NaCl-type BaSe by LDA => computed band gap 1.79 eV; vs measured: band gap 3.6 eV
tetragonal S₂Si, +0.8% biaxial strain in the (001) plane by revPBE+D3(BJ) (remark: doubtful: it relaxed to a cell whose proportions differ from the given one's by over 8%) => lowest optical phonon at the zone centre (negative if imaginary) 142.0 cm⁻¹
TiNb3C2N2 [P3m1], +1% biaxial strain in the (0001) plane, other dimensions held by PET-OMat-S (machine-learned potential) => energy relative to the unstrained cell 4.239 meV/atom, mean in-plane stress, positive in tension 5.966 GPa
AlBi₂O₆Sc [P4/mmm], at 2 GPa by PET-OMat-S (machine-learned potential) => volume 12.1 Å³/atom
cubic NSc, +2.4% biaxial strain in the (001) plane, other dimensions held by PBEsol => mean distance to the nearest neighbour 2.236 Å, shortest distance from Sc to its first shell of neighbours 2.236 Å, longest distance from Sc to its first shell of neighbours 2.290 Å
BaSrNiAsO6 [P4/nmm] by PBE+U (remark: doubtful: it includes the strain energy of another functional's geometry) => energy relative to the F-43m order -9.359 meV/atom
Ac₂HgZn [Fm3̄m] by LAK (remark: doubtful: it includes the strain energy of another functional's geometry) => energy of formation -0.26 eV/atom
GaN₂Sc [R3̄m] by PBE => static permittivity 53.0
face-centered cubic Au by rev-vdW-DF2 => density of states within about 0.2 eV of the Fermi level 0.291 states/eV per atom, mean Fermi velocity 13.17 10⁵ m/s, shear modulus (Hill average) 22.21 GPa, Young's modulus (Hill average) 63.67 GPa, elastic constant C11 176.3 GPa, elastic constant C12 151.6 GPa; vs measured: shear modulus 29 GPa, Young's modulus 74.5 GPa (electrodeposit), C11 192.44 GPa (single crystal, 296.5 K), C12 163.8 GPa (fcc, single crystal, 298 K, adiabatic)
AsIn₃NP [P3m1] by PET-MAD-S 1.6 (machine-learned potential) => bulk modulus 75 GPa
wurtzite CdS [P63mc], +2% biaxial strain in the (10-10) plane, other dimensions held by SevenNet-l3i5+D3(BJ) (machine-learned potential) (remark: without LO-TO splitting) => top optical phonon 271 cm-1; vs measured: CdS (F-43m): highest zone-centre phonon 246 cm⁻¹ (film, 4.1 nm, 100 K, in situ resonant Raman)
CNTiW [R3m] by PW91 (remark: doubtful: it includes the strain energy of another functional's geometry) => energy of formation -0.71 eV/atom